DFT results

| crystal | space group | case | functional | result | experiment |
|---|---|---|---|---|---|
| CdSO4 | Cmcm | - | PBEsol | volume 13.2 Å³/atom | CdSO4 (Pmn21): volume 12.12 Å³/atom (diffraction) |
| Hf2 La1 Ni1 | P4/mmm, tetragonal | - | PET-OMat-S (machine-learned potential) | elastic constant C44 28.91 GPa; Poisson's ratio (Hill average) 0.315; longitudinal speed of sound in a polycrystal 3.299 km/s; transverse speed of sound in a polycrystal 1.714 km/s; elastic Debye temperature 205.4 K | - |
| Ga$_2$Te$_3$ (digallium tritelluride) | I4$_1$md, tetragonal | -1.5% (001) biaxial strain | LDA | energy relative to the unstrained cell 3.274 meV/atom; mean in-plane stress, positive in tension -1.060 GPa | - |
| Hf1 V4 | C2/m, monoclinic | with the lattice vectors of HfNb$_4$ | HSE06 | theoretical band gap 0.00 eV | - |
| Cu2 Ge1 S2 Se1 | Imm2, orthorhombic | -0.5% (001) biaxial strain | LDA | density of states within about 0.2 eV of the Fermi level 0.050 states/eV per atom; energy relative to the unstrained cell 0.274 meV/atom; mean in-plane stress, positive in tension -0.481 GPa | - |
| Ga1 In1 Sb2 | P-4m2, tetragonal | - | PET-OMat-S (machine-learned potential) | volume 33.2 Å³/atom | - |
| RhGe2 | Pnnm | - | r²SCAN | phonon-limited resistivity at 300 K 25.1 μΩ cm | - |
| YTiNO2 | I212121 | - | HSE06 | formation energy -2.88 eV/atom | - |
| SrRhSi6 | P4/mmm | - | HSE12s | theoretical band gap 0.00 eV | - |
| Mg6GeO8 | Fm-3m | - | mBJ | mean electron effective mass 0.45 m_e | - |
| As$_2$Se$_3$ (arsenic(III) selenide) | P-3m1, trigonal | +2.4% (0001) biaxial strain | HSE06+D3 | theoretical band gap 0.74 eV | unstrained As2Se3 (amorphous): optical gap 1.76 eV (300 K, liquid quenched) |
| alpha-silver gallate | R-3m, rhombohedral | uniaxial strain ∥ [11-20]: +1% | PBEsol | volume 12.0 Å³/atom | unstrained AgGaO2 (Pna21): volume 13.59 Å³/atom (293 K, diffraction) |
| Ag2 Cl1 H1 O1 | P4mm, tetragonal | - | rVV10 | formation energy -0.55 eV/atom | - |
| Ca2Au2Ag2Si3Ge | C2 | - | PET-MAD-S 1.6 (machine-learned potential) | formation energy -0.40 eV/atom | - |
| O4 Pt1 Si1 | P2/m, monoclinic | - | r²SCAN-L | volume 9.5 Å³/atom | - |
| SrMgPtGe2 | I-4m2 | +1.5% biaxial strain in the (001) plane | r²SCAN | volume 20.9 Å³/atom | - |